Formula  Symmetry  Case  Method  Remark  Result  expt.
silver monobromide  F-43m  +1.5% biaxial (001) strain at constant perpendicular cell length  PBE  -  wavenumber of the lowest-lying optical phonon at the Brillouin zone centre (negative if imaginary) 86.70 cm⁻¹  -
Cs2TiGe3O9  P6_3/m  +0.75% (0001) biaxial strain  PET-MAD-S 1.6 (machine-learned potential)  -  volume per atom 16 Å³ per atom  unstrained Cs2TiGe3O9 (P63/m): volume = 15.46 Å³/atom (diffraction)
Cd2HgS2Se  Imm2  -  PBE  doubtful: it includes the strain energy of another functional's geometry  E_form -0.5 eV/atom  -
TiTaNbN3  Pmm2  under uniaxial strain of +2% in the [001] direction, other dimensions fixed  PBEsol  -  theoretical E_gap 0.0 eV  -
Nb2C  Pnma  -  MACE-MPA-0 (machine-learned potential)  -  volume per atom 14 Å³ per atom  -
YAgO2  P6_3/mmc  -  PBE  -  volume per atom 17 Å³ per atom  -
W2SSe3  P-3m1  P-3m1 atomic arrangement with 5% mixed pairs  LDA  doubtful: it includes the strain energy of another functional's geometry  total energy with respect to the P-3m1 configuration with 20% unlike-atom pairs 0.172 meV per atom  -
bcc elemental sodium  -  -  PBEsol  -  volume per atom 36 Å³ per atom  volume = 37.71 Å³/atom (5 K, diffraction)
Ba2TiSnO6  P4/mmm  -3% biaxial (110) strain at constant perpendicular cell length  LDA  -  mean nearest-neighbour distance 2.106 angstrom; smallest first-neighbour distance of titanium 1.879 angstrom; largest Ti–ligand distance in the first coordination shell 1.987 angstrom  -
Zn4GeSi3N8  P-4  +1.6% biaxial (110) strain at constant perpendicular cell length  LDA  -  theoretical E_gap 2.9 eV  -
IrCo  R-3m  -2.4% biaxial (11-20) strain at constant perpendicular cell length  PBE  -  net magnetization 0.0 μ_B/atom  -
WRu3O8  P2/m  +4.5% (001) biaxial strain  r2SCAN  -  energy relative to the unstrained structure 35.71 meV per atom; average in-plane stress (tensile positive) 12.05 GPa  -
WMoN2  P-3m1  +1.6% (0001) biaxial strain  PBE  -  electronic density of states near the Fermi level (within about 0.2 eV) 0.452 states/eV per atom; mean magnitude of the group velocity on the Fermi surface 7.032 10⁵ m/s; energy relative to the unstrained structure 9.960 meV per atom; average in-plane stress (tensile positive) 9.833 GPa  -
yttrium indate  R32  -  r2SCAN  -  wavenumber of the lowest-lying optical phonon at the Brillouin zone centre (negative if imaginary) 138.0 cm⁻¹  -
In3GaAl2Sb6  P3m1  -  PET-OMat-S (machine-learned potential)  -  bulk modulus B 41 GPa  -
barium indium tantalate  P4/mmm  -  PET-MAD-S 1.6 (machine-learned potential)  -  bulk modulus B 145 GPa  -
cubic CsPbCl3  Pm-3m  -  PBE  -  theoretical E_gap 1.9 eV  -
Sn6O  P-31m  -  PBEsol  -  E_form -0.2 eV/atom  -
MgCdZn2O4  P3m1  -  revPBE+D3(BJ)  doubtful: it includes the strain energy of another functional's geometry  E_form -1.5 eV/atom  -
MgCl2  P42/mnm  +1% biaxial strain in the (001) plane  PBE  without LO-TO splitting  maximum zone-center phonon frequency (no LO-TO splitting) 312 cm⁻¹  -
InAl2N3  Cmc2_1  -  PET-OMat-S (machine-learned potential)  -  volume per atom 12 Å³ per atom  -
Mg5ZnO6  C2/m  -1% (001) biaxial strain  AM05  -  me* 0.32 m_0  -
Ga3Al  I4/mmm  at 16 GPa  PBE  without LO-TO splitting  maximum zone-center phonon frequency (no LO-TO splitting) 280 cm⁻¹  -
chromium(III) vanadate  P-42_1m  -  PBE  -  electronic density of states near the Fermi level (within about 0.4 eV) 0.379 states/eV per atom; spin polarization P close to the Fermi level 79.45 %; max. atomic spin moment ms 2.319 μB  CrVO4 (Cmcm): ordered moment = 2.1 μB (powder, for Cr, 4.2 K, low-resolution neutron diffraction)